Simulation summary

- corundum-type In2O3 (R-3c), (0001) surface, 7.3 Å film: DFT-PBEsol ionization energy 6.74 eV; vs experimental value: In2O3 (Ia-3): ionisation energy = 8.15 eV
- GeO (P4/nmm), sheet, 1 layer: HSE06@PBE ionization energy 6.35 eV
- TiGeO₄ (001) surface (P2₁/c), 9.8 Å film: DFT-HSE06 ionization energy 7.96 eV
- chalcopyrite copper indium diselenide (110) surface (I-42d), 4.2 Å film: DFT-PBEsol ionization energy 5.36 eV; vs experimental value: CuInSe2 (I-42d): ionisation energy = 5.65 eV (single crystal, (011) face, photoelectron spectroscopy)
- ZrTiO4 (I-4m2), (100) surface, 3.9 Å film: DFT-PBE ionization energy 7.11 eV
- lead(II) oxide (PbO), atomically thin sheet: SCAN ionization energy 4.75 eV
- Al₃P₂As (11-20) surface (P3m1), 9.9 Å film: DFT-PBE ionization energy 5.55 eV
- zinc-blende cadmium telluride (110) surface (F-43m), 11.7 Å film: LAK ionization energy 5.51 eV; vs experimental value: ionisation energy = 5.78 eV ((110) face, photothreshold)
- CsCNO (010) surface (Pnma), 9.6 Å film: DFT-PBEsol ionization energy 5.55 eV
- SnGe₂Se₃ (11-20) surface (P3m1), 8.0 Å film: rSCAN ionization energy 4.95 eV
- GaAlSb2 (R3m), (11-20) surface, 4.3 Å film: DFT (LDA) ionization energy 5.00 eV
- Al2PAs (R3m), (11-20) surface, 3.9 Å film: RPBE ionization energy 5.75 eV
- zinc tin antimonide (ZnSnSb₂), (110) surface slab, about 9 Å thick, with As for the outermost Sb: DFT-PBEsol ionization energy 4.75 eV
- titanium trichloride (TiCl₃), Sn-for-Ti substitution in a sheet, 25% Sn: RPBE ionization energy 5.29 eV
- rhombohedral Bi2Se3 (R-3m), sheet, 2 layers: r²SCAN+D3(BJ) ionization energy 5.87 eV
- PbSnO₂ (11-20) surface (R3m), 7.6 Å film: DFT (LDA) ionization energy 4.89 eV